With LDA, we obtain for Cu3AsS4 (space group Pmn21) a volume per atom of 17.3 Å³ per atom. Experimentally, Cu3AsS4 (Pmn21) has a volume of 18.27 Å³/atom (diffraction).
With rev-vdW-DF2, we obtain for CTe3S (space group Cm) a volume per atom of 24.1 Å³ per atom.
Calculations on PbGe2Te3 (space group Immm) with r²SCAN yield a volume per atom of 29.4 Å³ per atom.
With EAM (force field), we obtain for γ-TiCu (space group P4/nmm) (+1.6% uniaxial strain along [100]) a volume per atom of 14.9 Å³ per atom. In experiments on unstrained TiCu (P4/nmm), the volume is 14.22 Å³/atom (diffraction).
With MACE-MPA-0 (machine-learned potential), we obtain for Cs₂RbInF₆ (space group Fm3̄m) a volume per atom of 22.4 Å³ per atom.
With RPBE, we obtain for MgAlCH (space group P4/mmm) (-1.5% uniaxial strain along [110]) a volume per atom of 10.3 Å³ per atom.
With CHGNet 0.3.0 (machine-learned potential), we obtain for BaZrNi₁₀ (space group P6/mmm) (-1% (0001) biaxial strain) a volume per atom of 13.8 Å³ per atom.
Calculations on ordered In₀.₅Al₀.₅N (space group P3m1) (+0.5% (0001) biaxial strain) with r²SCAN+D3(BJ) yield a volume per atom of 12.9 Å³ per atom.
Calculations on PbSiC2 (space group P3m1) (-1% biaxial strain in the (10-10) plane) with PW91 yield a volume per atom of 14.4 Å³ per atom.
Calculations on In4Au3P7 (space group R3m) with PET-MAD-S 1.6 (machine-learned potential) yield a volume per atom of 23.5 Å³ per atom.
Calculations on TaCu (space group R-3m) (+2.25% biaxial strain in the (0001) plane) with ADP (force field) (remark: doubtful: it relaxed to a cell whose proportions differ from the given one's by over 8%) yield a volume per atom of 16.5 Å³ per atom.
With PET-OMat-S (machine-learned potential), we obtain for NiCrO₄ (space group Cmcm) a volume per atom of 12.1 Å³ per atom. Measurements on NiCrO4 (Cmcm) find a volume of 11.51 Å³/atom (diffraction).